Simulation summary

Zr$_{3}$MnN (zirconium manganese nitride) (space group Cmcm)
functional: r2SCAN meta-GGA
shear modulus: 76.3 GPa
Young's modulus: 189 GPa
Poisson ratio: 0.24
density: 6.58 g/cm³
hydrostatic bulk modulus: 119 GPa
universal anisotropy index: 0.12

intermetallic PdAuSn$_{4}$ (space group P4/mmm)
functional: r2SCAN meta-GGA
shear modulus: 11.2 GPa
Young's modulus: 32.1 GPa
Poisson ratio: 0.43
density: 8.94 g/cm³
hydrostatic bulk modulus: 79.8 GPa
universal anisotropy index: 1.2

intermetallic BaCoGa$_{6}$ (space group P4/mmm)
functional: r2SCAN meta-GGA
shear modulus: 36.3 GPa
Young's modulus: 92.3 GPa
Poisson ratio: 0.27
density: 6.57 g/cm³
hydrostatic bulk modulus: 66.6 GPa
universal anisotropy index: 0.11

Pt$_{5}$SnP (platinum tin phosphide) (space group P4/mmm)
functional: r2SCAN meta-GGA
shear modulus: 41.5 GPa
Young's modulus: 117 GPa
Poisson ratio: 0.41
density: 16.8 g/cm³
hydrostatic bulk modulus: 219 GPa
universal anisotropy index: 4.2

Mg$_{4}$FeO$_{5}$ (magnesium iron oxide) (space group P$\bar{1}$)
functional: r2SCAN+U
shear modulus: 116 GPa
Young's modulus: 283 GPa
Poisson ratio: 0.22
density: 4.08 g/cm³
hydrostatic bulk modulus: 168 GPa
universal anisotropy index: 0.10
expt.: Mg0.8Fe0.2O (alloy, cubic B1 (rocksalt), high-spin, Fm-3m): bulk modulus 158 GPa (300 K, synchrotron powder XRD in diamond-anvil cell)

Co7Sb2O12 (space group C2)
functional: r2SCAN+U
shear modulus: 58.2 GPa
Young's modulus: 155 GPa
Poisson ratio: 0.34
density: 5.89 g/cm³
hydrostatic bulk modulus: 158 GPa
universal anisotropy index: 0.62

Tm$_{2}$Te$_{5}$O$_{13}$ (space group P$\bar{1}$)
functional: r2SCAN+rVV10
shear modulus: 35.3 GPa
Young's modulus: 86.3 GPa
Poisson ratio: 0.22
density: 6.70 g/cm³
hydrostatic bulk modulus: 49.7 GPa
universal anisotropy index: 0.89

Y$_{6}$SnSb$_{2}$Te$_{3}$ (space group C2/m)
functional: r2SCAN+rVV10
shear modulus: 38.9 GPa
Young's modulus: 97.0 GPa
Poisson ratio: 0.25
density: 6.00 g/cm³
hydrostatic bulk modulus: 63.9 GPa
universal anisotropy index: 1.3

Mn2GaCr3O8 (space group R-3m)
functional: r2SCAN+U
shear modulus: 70.1 GPa
Young's modulus: 187 GPa
Poisson ratio: 0.33
density: 5.10 g/cm³
hydrostatic bulk modulus: 187 GPa
universal anisotropy index: 0.56

SrVNiAs$_{2}$ (strontium vanadium nickel arsenide) (space group I$\bar{4}$m2)
functional: r2SCAN meta-GGA
shear modulus: 32.2 GPa
Young's modulus: 83.8 GPa
Poisson ratio: 0.30
density: 5.83 g/cm³
hydrostatic bulk modulus: 69.1 GPa
universal anisotropy index: 0.69

Li2AgSn (space group F-43m)
functional: r2SCAN meta-GGA
shear modulus: 25.7 GPa
Young's modulus: 66.3 GPa
Poisson ratio: 0.29
density: 5.70 g/cm³
hydrostatic bulk modulus: 52.1 GPa
universal anisotropy index: 3.8

NbNiRhCu (space group I-4m2)
functional: r2SCAN meta-GGA
shear modulus: 81.2 GPa
Young's modulus: 217 GPa
Poisson ratio: 0.34
density: 9.93 g/cm³
hydrostatic bulk modulus: 225 GPa
universal anisotropy index: 1.1

Ca$_{9}$Fe$_{2}$N$_{8}$ (calcium iron nitride) (space group C2/m)
functional: r2SCAN meta-GGA
shear modulus: 35.8 GPa
Young's modulus: 88.9 GPa
Poisson ratio: 0.24
density: 2.98 g/cm³
hydrostatic bulk modulus: 49.9 GPa
universal anisotropy index: 1.3

VSb(PO$_{4}$)$_{2}$ (space group P2$_{1}$/m)
functional: r2SCAN+U
shear modulus: 29.9 GPa
Young's modulus: 76.0 GPa
Poisson ratio: 0.27
density: 3.86 g/cm³
hydrostatic bulk modulus: 50.5 GPa
universal anisotropy index: 3.0

C2H2Cl2N2PbS2 (space group P212121)
functional: r2SCAN+rVV10
shear modulus: 10.0 GPa
Young's modulus: 25.7 GPa
Poisson ratio: 0.28
density: 3.53 g/cm³
hydrostatic bulk modulus: 19.1 GPa
universal anisotropy index: 0.29

intermetallic Mg$_{4}$Pt$_{5}$Al (space group P4/mmm)
functional: r2SCAN meta-GGA
shear modulus: 64.0 GPa
Young's modulus: 167 GPa
Poisson ratio: 0.31
density: 12 g/cm³
hydrostatic bulk modulus: 146 GPa
universal anisotropy index: 0.61

intermetallic NbNi$_{3}$Al$_{2}$ (space group P4/mmm)
functional: r2SCAN meta-GGA
shear modulus: 81.6 GPa
Young's modulus: 214 GPa
Poisson ratio: 0.31
density: 7.16 g/cm³
hydrostatic bulk modulus: 188 GPa
universal anisotropy index: 1.2

Hf$_{2}$Pt$_{2}$Cu$_{2}$InAl (space group P$\bar{4}$m2)
functional: r2SCAN meta-GGA
shear modulus: 40.6 GPa
Young's modulus: 113 GPa
Poisson ratio: 0.39
density: 12.9 g/cm³
hydrostatic bulk modulus: 168 GPa
universal anisotropy index: 2.6

Sr2Al2Si3 (space group C2/m)
functional: r2SCAN meta-GGA
shear modulus: 33.2 GPa
Young's modulus: 82.7 GPa
Poisson ratio: 0.24
density: 3.03 g/cm³
hydrostatic bulk modulus: 53.7 GPa
universal anisotropy index: 0.40

intermetallic Sr$_{2}$MgAg$_{4}$Sn$_{3}$ (space group P$\bar{4}$m2)
functional: r2SCAN meta-GGA
shear modulus: 18.9 GPa
Young's modulus: 50.8 GPa
Poisson ratio: 0.35
density: 6.52 g/cm³
hydrostatic bulk modulus: 54.8 GPa
universal anisotropy index: 0.53

pyrite-type PtP$_{2}$ (space group Pa$\bar{3}$)
functional: r2SCAN meta-GGA
shear modulus: 133 GPa
Young's modulus: 324 GPa
Poisson ratio: 0.22
density: 9.10 g/cm³
hydrostatic bulk modulus: 192 GPa
universal anisotropy index: 0.35
expt.: density 9.01 g/cm³

(NH$_{4}$)$_{2}$CuCl$_{4}$·2H$_{2}$O (space group P4$_{2}$/mnm)
functional: r2SCAN+rVV10
shear modulus: 12.2 GPa
Young's modulus: 31.8 GPa
Poisson ratio: 0.30
density: 2.13 g/cm³
hydrostatic bulk modulus: 26.1 GPa
universal anisotropy index: 0.31
expt.: density 1.993 g/cm³ (298 K)

Au$_{2}$Sb$_{3}$ (gold antimonide) (space group R$\bar{3}$m)
functional: r2SCAN+rVV10
shear modulus: 26.0 GPa
Young's modulus: 69.9 GPa
Poisson ratio: 0.35
density: 10.5 g/cm³
hydrostatic bulk modulus: 75.9 GPa
universal anisotropy index: 3.6

intermetallic TiAuSn (space group P6$_{3}$mc)
functional: r2SCAN meta-GGA
shear modulus: 32.7 GPa
Young's modulus: 87.2 GPa
Poisson ratio: 0.34
density: 10.2 g/cm³
hydrostatic bulk modulus: 72.3 GPa
universal anisotropy index: 0.89

scheelite HoVO$_{4}$
functional: r2SCAN meta-GGA
shear modulus: 67.2 GPa
Young's modulus: 177 GPa
Poisson ratio: 0.32
density: 6.68 g/cm³
hydrostatic bulk modulus: 163 GPa
universal anisotropy index: 0.42
expt.: bulk modulus 160 GPa (powder, high-pressure XRD in argon)

Sr$_{3}$PdAl$_{3}$Si$_{2}$ (strontium palladium aluminum silicide) (space group P$\bar{6}$2m)
functional: r2SCAN meta-GGA
shear modulus: 38.4 GPa
Young's modulus: 95.2 GPa
Poisson ratio: 0.24
density: 4.13 g/cm³
hydrostatic bulk modulus: 59.9 GPa
universal anisotropy index: 0.77

IrAu2Sn4 (space group C2/m)
functional: r2SCAN meta-GGA
shear modulus: 33.3 GPa
Young's modulus: 89.4 GPa
Poisson ratio: 0.34
density: 11.1 g/cm³
hydrostatic bulk modulus: 94.1 GPa
universal anisotropy index: 2.3

intermetallic LaMgSnBi (space group Pmmm)
functional: r2SCAN+rVV10
shear modulus: 25.2 GPa
Young's modulus: 65.5 GPa
Poisson ratio: 0.30
density: 7.30 g/cm³
hydrostatic bulk modulus: 53.9 GPa
universal anisotropy index: 0.35

Fe6Ni5Cu (space group Cmmm)
functional: r2SCAN meta-GGA
shear modulus: 81.8 GPa
Young's modulus: 215 GPa
Poisson ratio: 0.31
density: 8.50 g/cm³
hydrostatic bulk modulus: 190 GPa
universal anisotropy index: 2.0

intermetallic Mg$_{3}$NbRh$_{4}$ (space group Pmmm)
functional: r2SCAN meta-GGA
shear modulus: 70.2 GPa
Young's modulus: 181 GPa
Poisson ratio: 0.29
density: 7.91 g/cm³
hydrostatic bulk modulus: 143 GPa
universal anisotropy index: 0.10

OsSi$_{2}$ (osmium silicide) (space group Cmce)
functional: r2SCAN meta-GGA
shear modulus: 135 GPa
Young's modulus: 336 GPa
Poisson ratio: 0.25
density: 9.66 g/cm³
hydrostatic bulk modulus: 219 GPa
universal anisotropy index: 0.08
expt.: density 9.66 g/cm³ (orthorhombic, X-ray density, X-ray diffraction)

La$_{4}$SnTe$_{2}$Se (space group P2/m)
functional: r2SCAN+rVV10
shear modulus: 31.9 GPa
Young's modulus: 81.1 GPa
Poisson ratio: 0.27
density: 6.36 g/cm³
hydrostatic bulk modulus: 59.3 GPa
universal anisotropy index: 2.3